DFT (PBEsol) gives magnesium metavanadate (MgV2O6) (space group C2/m) (at 4 GPa) a volume per atom of 10.5 Å^3/atom. As measured, MgV2O6 (C2/m) at ambient pressure has a volume of 11.28 Å³/atom (diffraction).